Computed values

crystal  symmetry  measured  theory  volume [Å³ per atom]
Sc$_{2}$MgC  No. 164  -  r²SCAN  19.2
K2SbF5  Cmcm  volume 17.31 Å³/atom (diffraction)  r2SCAN+rVV10  16.2
BiInS$_{3}$  No. 62  -  r²SCAN  24.5
Mg$_{2}$HgF$_{6}$  No. 62  -  r²SCAN  12.1